Relaxed structures from a DFT study of Fe on Ge's site in GeTe (R3m)

They can include metastable forms and reference structures, such as a clean host or a free molecule. Learned potentials proposed many of the starting structures, and made any amorphous part.

A periodic cell (FeGe49Te50, charge -1, net moment 3 μB), relaxed in r2SCAN+rVV10:
100
Lattice="10.4285 -6.0209 -7.205 0 12.0418 -7.205 10.4285 6.0209 7.205" pbc="T T T"
Fe 10.426 5.992 -14.357
Ge 10.43 3.621 -10.866
Ge 8.361 7.213 -10.869
Ge 12.495 7.212 -10.868
Te 10.429 -1.211 -9.378
Te 8.346 2.417 -9.384
Te 12.513 2.418 -9.384
Te 6.266 6.017 -9.387
Te 10.43 6.017 -9.382
Te 14.59 6.018 -9.388
Te 4.169 9.635 -9.381
Te 8.347 9.634 -9.385
Te 12.51 9.628 -9.385
Te 16.688 9.637 -9.38
Ge 8.37 -2.414 -7.21
Ge 12.489 -2.412 -7.212
Ge 10.43 1.202 -7.242
Ge 8.333 4.814 -7.233
Ge 12.526 4.812 -7.231
Ge 6.254 8.431 -7.241
Ge 10.427 8.438 -7.235
Ge 14.603 8.428 -7.241
Ge 2.097 8.463 -7.208
Ge 18.762 8.461 -7.211
Ge 4.156 12.017 -7.211
Ge 16.702 12.019 -7.211
Te 10.432 -3.683 -5.844
Te 8.342 -0.001 -5.773
Te 12.516 -0.001 -5.774
Te 6.25 3.612 -5.763
Te 10.429 3.608 -5.777
Te 14.611 3.609 -5.759
Te 4.174 7.227 -5.773
Te 8.338 7.222 -5.775
Te 12.519 7.223 -5.775
Te 16.686 7.229 -5.772
Te 6.259 10.834 -5.777
Te 14.601 10.833 -5.777
Te 2.037 10.877 -5.832
Te 10.429 10.851 -5.768
Te 18.82 10.873 -5.831
Ge 10.43 -1.218 -3.666
Ge 4.164 9.64 -3.669
Ge 16.694 9.639 -3.667
Ge 6.256 -1.21 -3.63
Ge 14.598 -1.208 -3.629
Ge 4.122 2.379 -3.604
Ge 8.328 2.408 -3.627
Ge 12.527 2.407 -3.628
Ge 16.74 2.379 -3.605
Ge 2.08 6.023 -3.628
Ge 6.244 6.021 -3.626
Ge 10.428 6.025 -3.626
Ge 14.614 6.022 -3.626
Ge 18.777 6.023 -3.63
Ge 8.337 9.649 -3.628
Ge 12.518 9.649 -3.629
Ge 6.25 13.247 -3.63
Ge 14.607 13.248 -3.631
Ge 10.429 13.304 -3.605
Te 6.247 1.2 -2.166
Te 10.428 1.191 -2.174
Te 14.615 1.205 -2.167
Te 4.163 4.806 -2.164
Te 8.337 4.814 -2.167
Te 12.522 4.814 -2.167
Te 16.695 4.805 -2.163
Te 6.247 8.435 -2.173
Te 10.429 8.442 -2.166
Te 14.611 8.436 -2.174
Te 8.349 12.052 -2.169
Te 12.511 12.052 -2.167
Te 2.007 1.154 -2.115
Te 18.853 1.154 -2.115
Te 10.43 15.744 -2.107
Ge 8.346 0.005 -0.037
Ge 12.511 0.003 -0.04
Ge 6.252 3.604 -0.027
Ge 10.428 3.603 -0.042
Ge 14.604 3.605 -0.027
Ge 4.182 7.226 -0.033
Ge 8.341 7.229 -0.039
Ge 12.521 7.232 -0.043
Ge 16.674 7.227 -0.031
Ge 6.263 10.834 -0.036
Ge 14.594 10.833 -0.035
Ge 10.429 10.855 -0.029
Te 4.171 2.404 1.438
Te 8.348 2.405 1.43
Te 12.509 2.407 1.431
Te 16.686 2.406 1.436
Te 6.262 6.019 1.433
Te 10.434 6.018 1.417
Te 14.592 6.016 1.433
Te 8.347 9.634 1.431
Te 12.511 9.634 1.433
Te 10.43 13.254 1.431
Ge 8.355 4.822 3.566
Ge 12.502 4.822 3.568
Ge 10.428 8.408 3.562

A periodic cell (FeGe49Te50, charge +1, net moment 5 μB), relaxed in r2SCAN+rVV10:
100
Lattice="10.4285 -6.0209 -7.205 0 12.0418 -7.205 10.4285 6.0209 7.205" pbc="T T T"
Ge 10.434 3.63 -10.873
Ge 8.364 7.22 -10.872
Ge 12.504 7.219 -10.872
Te 10.433 -1.201 -9.4
Te 8.355 2.419 -9.396
Te 12.515 2.42 -9.398
Te 6.272 6.025 -9.397
Te 10.433 6.023 -9.386
Te 14.597 6.022 -9.396
Te 4.177 9.636 -9.398
Te 8.354 9.629 -9.393
Te 12.516 9.63 -9.395
Te 16.693 9.635 -9.397
Ge 10.434 1.198 -7.258
Ge 6.258 8.434 -7.26
Ge 14.609 8.434 -7.258
Ge 8.342 4.813 -7.245
Ge 12.53 4.811 -7.246
Ge 10.436 8.435 -7.242
Te 10.433 -3.716 -5.899
Te 2.013 10.886 -5.893
Te 18.854 10.886 -5.891
Te 8.35 -0.013 -5.793
Te 12.519 -0.013 -5.793
Te 6.251 3.606 -5.773
Te 10.436 3.608 -5.79
Te 14.623 3.605 -5.774
Te 4.169 7.233 -5.795
Te 8.345 7.233 -5.79
Te 12.525 7.229 -5.788
Te 16.7 7.235 -5.795
Te 6.253 10.846 -5.792
Te 14.617 10.847 -5.79
Te 10.435 10.864 -5.765
Ge 10.435 -1.202 -3.666
Ge 4.175 9.637 -3.668
Ge 16.696 9.637 -3.667
Ge 6.271 -1.208 -3.646
Ge 14.6 -1.209 -3.646
Ge 4.173 2.407 -3.63
Ge 8.349 2.407 -3.642
Ge 12.523 2.409 -3.643
Ge 16.697 2.407 -3.627
Ge 2.089 6.03 -3.647
Ge 6.26 6.023 -3.642
Ge 10.435 6.022 -3.643
Ge 14.613 6.022 -3.643
Ge 18.779 6.03 -3.647
Ge 8.345 9.634 -3.642
Ge 12.526 9.633 -3.642
Ge 6.254 13.246 -3.646
Ge 10.435 13.241 -3.631
Ge 14.616 13.245 -3.648
Te 6.259 1.206 -2.183
Te 10.437 1.19 -2.187
Te 14.611 1.205 -2.182
Te 4.173 4.815 -2.184
Te 8.346 4.816 -2.185
Te 12.526 4.817 -2.186
Te 16.699 4.815 -2.183
Te 6.251 8.436 -2.187
Te 10.435 8.434 -2.185
Te 14.62 8.435 -2.186
Te 8.351 12.047 -2.183
Te 12.52 12.046 -2.184
Te 2.028 1.17 -2.137
Te 18.843 1.17 -2.135
Te 10.436 15.748 -2.126
Ge 4.175 -0.007 -0.047
Ge 8.348 0.013 -0.037
Ge 12.519 0.014 -0.036
Ge 16.694 -0.007 -0.046
Ge 2.081 3.609 -0.047
Ge 6.259 3.612 -0.037
Ge 10.434 3.613 -0.045
Ge 14.61 3.612 -0.038
Ge 18.785 3.61 -0.047
Ge 4.184 7.221 -0.042
Ge 8.347 7.228 -0.046
Ge 12.521 7.228 -0.047
Ge 16.685 7.221 -0.04
Ge 6.27 10.833 -0.044
Ge 10.435 10.845 -0.04
Ge 14.602 10.832 -0.043
Ge 8.345 14.457 -0.045
Ge 12.524 14.457 -0.045
Te 4.175 2.406 1.417
Te 8.35 2.422 1.425
Te 12.519 2.423 1.425
Te 16.694 2.407 1.418
Te 6.269 6.022 1.425
Te 10.434 6.025 1.407
Te 14.597 6.021 1.425
Te 8.357 9.634 1.421
Te 12.514 9.633 1.422
Te 10.434 13.25 1.418
Ge 8.354 4.822 3.557
Ge 12.516 4.823 3.558
Ge 10.435 8.426 3.557
Fe 10.433 6 7.055

A periodic cell (FeGe24Te25, charge +1, net moment 5 μB), relaxed in HSE06:
50
Lattice="0 0 -10.8076 10.4285 6.0209 -3.6025 0 -12.0418 -3.6025" pbc="T T T"
Ge 8.317 -4.847 -14.454
Ge 10.401 -1.193 -14.46
Te 0.032 -9.656 -13.041
Te 2.115 -6.03 -12.954
Te 4.195 -2.405 -12.955
Te 8.355 -2.398 -12.964
Te 6.285 1.232 -12.971
Te 8.436 4.868 -13.033
Te 6.276 -6.014 -12.934
Ge 4.152 -7.26 -10.852
Ge 6.225 -3.618 -10.855
Ge 10.389 -3.631 -10.858
Ge 10.393 3.601 -10.851
Ge 2.079 -3.605 -10.841
Ge 4.158 -0.031 -10.849
Ge 8.316 -0.011 -10.839
Ge 6.246 3.604 -10.838
Te 2.095 -8.431 -9.361
Te 0.035 -4.802 -9.351
Te 4.192 -4.813 -9.366
Te 2.087 -1.172 -9.438
Te 6.264 -1.179 -9.351
Te 4.195 2.417 -9.361
Te 8.391 -4.823 -9.325
Te 8.36 2.417 -9.332
Ge 4.17 -2.443 -7.255
Ge 2.05 1.179 -7.254
Ge 10.41 1.173 -7.253
Ge 2.069 -6.04 -7.242
Ge 6.256 -6.034 -7.239
Ge 8.348 -2.423 -7.239
Ge 6.221 1.198 -7.25
Ge 8.336 4.809 -7.249
Te 4.212 -7.219 -5.766
Te 2.105 -3.614 -5.758
Te 4.179 0.003 -5.757
Te 8.359 0.012 -5.764
Te 0.019 -7.211 -5.749
Te 6.29 -3.595 -5.749
Te 0.012 0.004 -5.748
Te 6.276 3.618 -5.735
Ge 2.053 -1.233 -3.653
Ge 4.166 2.403 -3.665
Ge 2.057 -8.431 -3.642
Ge 4.153 -4.841 -3.635
Ge 6.236 -1.216 -3.639
Ge 8.335 2.408 -3.636
Te 0.02 -2.369 -2.122
Te 2.021 1.165 -2.128
Fe 0.032 0.013 -0.148

A periodic cell (FeGe24Te25, net moment 4 μB), relaxed in HSE06:
50
Lattice="0 0 -10.8076 10.4285 6.0209 -3.6025 0 -12.0418 -3.6025" pbc="T T T"
Ge 8.32 -4.862 -14.465
Ge 10.398 -1.195 -14.453
Te 0.039 -9.659 -13.051
Te 2.112 -6.031 -12.965
Te 6.269 -6.019 -12.953
Te 4.2 -2.403 -12.95
Te 8.357 -2.414 -12.961
Te 6.278 1.212 -12.961
Te 8.409 4.849 -13.021
Ge 10.414 -3.62 -10.858
Ge 4.171 -0.021 -10.864
Ge 8.325 -0.006 -10.861
Ge 10.379 3.608 -10.863
Ge 4.154 -7.263 -10.846
Ge 2.079 -3.613 -10.846
Ge 6.231 -3.615 -10.843
Ge 6.244 3.599 -10.846
Te 2.083 -1.163 -9.451
Te 0.02 -4.813 -9.354
Te 6.269 -1.183 -9.361
Te 2.101 -8.43 -9.339
Te 4.191 -4.807 -9.345
Te 8.404 -4.827 -9.327
Te 4.198 2.423 -9.349
Te 8.354 2.412 -9.348
Ge 4.168 -2.448 -7.25
Ge 8.334 4.809 -7.254
Ge 6.245 -6.051 -7.235
Ge 2.07 -6.022 -7.245
Ge 8.344 -2.425 -7.244
Ge 2.069 1.193 -7.249
Ge 6.219 1.203 -7.243
Ge 10.419 1.178 -7.24
Te 4.191 -7.218 -5.757
Te 2.09 -3.598 -5.758
Te 6.275 -3.601 -5.751
Te 0.014 0.002 -5.753
Te 0.019 -7.206 -5.747
Te 4.18 0.008 -5.74
Te 8.367 0.003 -5.744
Te 6.271 3.619 -5.737
Ge 2.069 -8.427 -3.662
Ge 4.157 -4.832 -3.656
Ge 2.077 -1.218 -3.655
Ge 4.162 2.397 -3.66
Ge 6.248 -1.221 -3.644
Ge 8.313 2.406 -3.636
Te 0.026 -2.351 -2.12
Te 2.042 1.174 -2.135
Fe 0.001 0 -0.109

A periodic cell (FeGe24Te25, charge -1, net moment 3 μB), relaxed in HSE06 with forces of up to 0.11 eV/Å left:
50
Lattice="0 0 -10.8076 10.4285 6.0209 -3.6025 0 -12.0418 -3.6025" pbc="T T T"
Ge 8.323 -4.868 -14.501
Ge 10.405 -1.217 -14.494
Te 0.041 -9.636 -13.024
Te 2.115 -6.005 -12.966
Te 6.269 -6.019 -12.961
Te 4.186 -2.402 -12.954
Te 8.359 -2.422 -12.984
Te 6.265 1.209 -12.956
Te 8.398 4.842 -13.04
Ge 4.155 -7.263 -10.854
Ge 10.416 -3.625 -10.867
Ge 8.338 -0.009 -10.867
Ge 6.252 3.605 -10.861
Ge 10.376 3.613 -10.898
Ge 2.09 -3.594 -10.816
Ge 6.276 -3.639 -10.825
Ge 4.166 -0.044 -10.836
Te 2.097 -8.432 -9.355
Te 0.019 -4.816 -9.357
Te 2.101 -1.172 -9.423
Te 6.291 -1.191 -9.362
Te 4.2 2.424 -9.361
Te 8.355 2.41 -9.357
Te 4.202 -4.819 -9.346
Te 8.418 -4.82 -9.326
Ge 2.062 -6.025 -7.252
Ge 4.151 -2.431 -7.292
Ge 2.067 1.192 -7.275
Ge 6.251 -6.061 -7.217
Fe 10.427 -6.017 -7.205
Ge 8.366 -2.421 -7.212
Ge 6.222 1.205 -7.25
Ge 10.421 1.229 -7.223
Ge 8.353 4.817 -7.245
Te 4.179 -7.228 -5.753
Te 2.084 -3.595 -5.781
Te 6.269 -3.599 -5.752
Te 0.015 0.003 -5.774
Te 4.178 0.005 -5.756
Te 0.013 -7.219 -5.749
Te 8.364 0.018 -5.744
Te 6.272 3.622 -5.742
Ge 4.162 -4.823 -3.662
Ge 2.072 -1.215 -3.664
Ge 6.246 -1.225 -3.651
Ge 2.048 -8.417 -3.632
Ge 4.115 2.37 -3.637
Ge 8.308 2.417 -3.62
Te 0.039 -2.348 -2.122
Te 2 1.15 -2.109

A periodic cell (FeGe24Te25, charge +1, net moment 5 μB), relaxed in DD-RSH-CAM:
50
Lattice="0 0 -10.8076 10.4285 6.0209 -3.6025 0 -12.0418 -3.6025" pbc="T T T"
Ge 8.313 -4.852 -14.468
Ge 10.399 -1.189 -14.474
Te 0.032 -9.627 -12.997
Te 6.283 1.227 -12.955
Te 8.413 4.854 -12.994
Te 2.119 -6.024 -12.939
Te 6.272 -6.015 -12.918
Te 4.191 -2.401 -12.942
Te 8.356 -2.399 -12.95
Ge 4.152 -7.263 -10.869
Ge 2.076 -3.604 -10.854
Ge 6.218 -3.613 -10.879
Ge 10.392 -3.629 -10.882
Ge 4.159 -0.033 -10.859
Ge 8.319 -0.014 -10.86
Ge 6.244 3.602 -10.851
Ge 10.386 3.6 -10.866
Te 4.196 -4.816 -9.351
Te 2.112 -1.186 -9.395
Te 2.098 -8.429 -9.343
Te 0.036 -4.797 -9.333
Te 8.382 -4.813 -9.327
Te 6.273 -1.178 -9.336
Te 4.195 2.418 -9.338
Te 8.358 2.413 -9.316
Ge 2.066 -6.041 -7.258
Ge 6.252 -6.037 -7.252
Ge 4.173 -2.447 -7.269
Ge 8.348 -2.426 -7.251
Ge 2.053 1.181 -7.267
Ge 6.219 1.2 -7.267
Ge 10.411 1.164 -7.276
Ge 8.332 4.807 -7.272
Te 4.207 -7.218 -5.751
Te 0.02 -7.216 -5.736
Te 2.104 -3.612 -5.744
Te 6.295 -3.597 -5.731
Te 0.014 0.005 -5.734
Te 4.182 0.005 -5.739
Te 8.358 0.016 -5.748
Te 6.276 3.619 -5.721
Ge 2.056 -8.429 -3.653
Ge 4.151 -4.836 -3.656
Ge 2.055 -1.232 -3.678
Ge 6.234 -1.217 -3.655
Ge 4.172 2.405 -3.696
Ge 8.331 2.406 -3.649
Te 0.025 -2.382 -2.124
Te 2.031 1.17 -2.127
Fe 0.031 0.013 -0.159

A periodic cell (FeGe24Te25, net moment 4 μB), relaxed in DD-RSH-CAM:
50
Lattice="0 0 -10.8076 10.4285 6.0209 -3.6025 0 -12.0418 -3.6025" pbc="T T T"
Ge 8.318 -4.862 -14.476
Ge 10.398 -1.183 -14.46
Te 0.04 -9.62 -13.016
Te 8.382 4.834 -12.987
Te 2.113 -6.03 -12.95
Te 6.266 -6.019 -12.939
Te 4.196 -2.401 -12.94
Te 8.358 -2.415 -12.947
Te 6.277 1.211 -12.946
Ge 4.155 -7.263 -10.861
Ge 2.079 -3.616 -10.86
Ge 6.22 -3.607 -10.867
Ge 10.414 -3.62 -10.875
Ge 4.176 -0.021 -10.879
Ge 8.325 -0.008 -10.876
Ge 6.235 3.594 -10.85
Ge 10.378 3.607 -10.875
Te 2.117 -1.182 -9.415
Te 2.099 -8.428 -9.324
Te 0.022 -4.807 -9.335
Te 4.192 -4.808 -9.33
Te 8.382 -4.814 -9.328
Te 6.27 -1.183 -9.346
Te 4.193 2.42 -9.331
Te 8.353 2.41 -9.335
Ge 2.07 -6.022 -7.259
Ge 4.178 -2.453 -7.258
Ge 8.342 -2.422 -7.26
Ge 2.068 1.192 -7.26
Ge 6.219 1.204 -7.258
Ge 10.42 1.164 -7.264
Ge 8.334 4.809 -7.273
Ge 6.238 -6.049 -7.25
Te 0.019 -7.21 -5.736
Te 4.19 -7.219 -5.741
Te 2.09 -3.597 -5.744
Te 6.281 -3.602 -5.732
Te 0.014 0.002 -5.74
Te 4.181 0.006 -5.726
Te 8.366 0.004 -5.729
Te 6.275 3.621 -5.726
Ge 2.072 -8.423 -3.677
Ge 4.155 -4.832 -3.672
Ge 2.076 -1.217 -3.672
Ge 6.248 -1.22 -3.658
Ge 4.174 2.404 -3.688
Ge 8.311 2.398 -3.651
Te 0.025 -2.376 -2.121
Te 2.061 1.185 -2.135
Fe 0.005 0.002 -0.126

A periodic cell (FeGe24Te25, charge -1, net moment 3 μB), relaxed in DD-RSH-CAM:
50
Lattice="0 0 -10.8076 10.4285 6.0209 -3.6025 0 -12.0418 -3.6025" pbc="T T T"
Ge 8.329 -4.85 -14.503
Ge 10.405 -1.217 -14.496
Te 0.038 -9.636 -12.975
Te 8.355 -2.411 -12.956
Te 8.361 4.827 -12.984
Te 2.105 -5.996 -12.949
Te 6.27 -6.014 -12.947
Te 4.209 -2.412 -12.931
Te 6.264 1.216 -12.942
Ge 4.159 -7.26 -10.878
Ge 2.07 -3.603 -10.865
Ge 10.42 -3.616 -10.869
Ge 4.191 -0.032 -10.873
Ge 8.328 -0.012 -10.89
Ge 6.242 3.603 -10.881
Ge 10.392 3.607 -10.898
Ge 6.271 -3.658 -10.85
Te 2.098 -1.169 -9.388
Te 6.293 -1.206 -9.35
Te 2.105 -8.428 -9.333
Te 0.025 -4.811 -9.347
Te 4.19 -4.811 -9.345
Te 8.441 -4.85 -9.271
Te 4.19 2.418 -9.343
Te 8.355 2.412 -9.343
Ge 2.075 -6.03 -7.267
Ge 6.234 -6.036 -7.27
Ge 4.159 -2.434 -7.284
Ge 8.356 -2.427 -7.256
Ge 2.077 1.198 -7.263
Ge 6.223 1.204 -7.276
Ge 8.311 4.792 -7.26
Ge 10.399 1.228 -7.246
Te 2.093 -3.606 -5.752
Te 0.019 -7.201 -5.732
Te 4.187 -7.229 -5.734
Te 6.278 -3.596 -5.742
Te 0.016 0.005 -5.734
Te 4.184 0.01 -5.732
Te 8.357 0.013 -5.734
Te 6.257 3.608 -5.711
Fe -0.001 -12.039 -3.719
Ge 2.06 -8.401 -3.662
Ge 4.157 -4.83 -3.683
Ge 2.083 -1.219 -3.664
Ge 6.246 -1.214 -3.663
Ge 4.13 2.383 -3.667
Ge 8.318 2.395 -3.665
Te 0.026 -2.333 -2.088
Te 2.023 1.162 -2.099
